Computed values

Task: estimate the MACE-MPA-0+D3(BJ) (machine-learned potential) result for P replacing O (PO) (site 2 of 4) in BiIO4 in Pca2_1 (sublattice concentration 1/16).
Answer: substitution energy 4.04 eV

Q: What does DFT (PBEsol) give for a 2D form of MgSn3O4?
A: The ionization potential is 5.03 eV.

Task: estimate the MS-B86bl result for a slab model of the (101) surface of ScZrSe (film thickness ~10 Å, plane indexed on the ordered lattice).
Answer: average DOS within approximately ±0.2 eV of the Fermi level 0.932 states/eV per atom

Q: What does PET-OMat-S (machine-learned potential) give for CaRhSb2 in R3m?
A: The Hill shear modulus is 17.72 GPa, the Young's modulus E in the Hill approximation is 48.68 GPa, the C11 is 96.71 GPa, the C12 is 72.29 GPa, the C13 is 48.34 GPa and the C33 is 69.85 GPa.

Task: estimate the r2SCAN meta-GGA result for neutral antisite Mn on the Pd sublattice (MnPd) in MnPdAl2 in P4/mmm (vs. pure elements, 32 atoms/cell).
Answer: formation energy E_f 1.47 eV

Q: What does r2SCAN meta-GGA give for a MgSc3In2(110) slab in P4/mmm (t_film = 10.0 Å)?
A: The work function Φ is 4.11 eV.

Task: estimate the DFT (PBEsol) result for CrFeRh14 in P4/mmm.
Answer: average DOS within approximately ±0.4 eV of the Fermi level 1.240 states/eV per atom, spin polarisation near the Fermi level 7.51 % and maximum site-projected spin moment 2.793 μB

Q: What does DFT (PBEsol) give for a Ni8Sb(110) slab in I4/mmm (t_film = 10.6 Å)?
A: The E_surf is 2.75 J m⁻².

Task: estimate the MS-B86bl result for Pt7Pd in Fm-3m.
Answer: average DOS within approximately ±0.4 eV of the Fermi level 1.519 states/eV per atom

Task: estimate the HSE06 hybrid DFT result for Pt8SeS7 in P1.
Answer: calculated VBM–CBM gap 1.22 eV

Q: What does r2SCAN meta-GGA give for a neutral vacancy on the Zr sublattice (VZr) in Zr2Sn in I4/mcm (24-atom host supercell)?
A: The average DOS within approximately ±0.4 eV of the Fermi level is 0.621 states/eV per atom.

Q: What does r2SCAN meta-GGA give for AgAl3As2Se2 in P-4m2?
A: The cell parameter a is 3.991 Å and the c is 11.95 Å.

Q: What does r2SCAN meta-GGA give for a Hf6NO(11-20) slab in R-3 (t_film = 11.0 Å)?
A: The average DOS within approximately ±0.2 eV of the Fermi level is 0.697 states/eV per atom.

Task: estimate the HSE06 hybrid DFT result for La replacing Sr (LaSr) in Sr2Pd4GeAs3 in C222 (sublattice concentration 1/6) (remark: doubtful: it includes the strain energy of another functional's geometry).
Answer: substitution energy -1.21 eV

Q: What does r2SCAN meta-GGA give for a neutral vacancy on the N sublattice (VN) (next to 2 In, 2 Sc and 2 Y) in YSc4In3N8 in C2/m (vs. pure elements, 32 atoms/cell)?
A: The formation energy E_f is 2.84 eV.

Task: estimate the MS-PBEl result for Hf3TaSe8 in P-3m1.
Answer: average DOS within approximately ±0.4 eV of the Fermi level 0.237 states/eV per atom

Task: estimate the EV93 result for the (010) surface of La4N2O3 in C2/m (5.5 Å film).
Answer: electron affinity χ 1.77 eV

Task: estimate the HSE06 hybrid DFT result for neutral antisite Ni on the Zn sublattice (NiZn) in Zr3Ir2NiZn2Ga in Cm (vs. pure elements, 27 atoms/cell) (remark: doubtful: it includes the strain energy of another functional's geometry).
Answer: formation energy E_f 0.80 eV

Q: What does HISS give for chalcopyrite silver aluminium diselenide?
A: The calculated widest band gap in the vicinity of the Fermi level is 2.864 eV and the calculated energy of the lowest unoccupied state relative to the highest occupied state is 2.864 eV.
When it is measured, the band gap is 2.55 eV.

Q: What does vdW-DF-C09 give for Ge replacing Si (GeSi) in Au4Si in C222_1 (sublattice concentration 1/6)?
A: The average DOS within approximately ±0.4 eV of the Fermi level is 0.153 states/eV per atom.

Q: What does optB88-vdW give for PtSeTe in P2_1/m (remark: doubtful: it relaxed to a cell whose proportions differ from the given one's by over 8%)?
A: The average DOS within approximately ±0.4 eV of the Fermi level is 0.343 states/eV per atom.

Task: estimate the r2SCAN meta-GGA result for neutral antisite Mo on the Ni sublattice (MoNi) (site 3 of 3) in MoNi7 in P-6m2 (24-atom host supercell).
Answer: average displacement of first-nearest-neighbor atoms away from the defect site 0.031 Å and largest host-atom relaxation distance 0.061 Å

Task: estimate the DFT (PBEsol) result for Cr4AgZnTe5Se3 in Cm.
Answer: enthalpy of formation -0.26 eV atom⁻¹

Task: estimate the DFT (PBEsol) result for RbScTe2 in P6_3/mmc.
Answer: CBM effective mass 0.59 m₀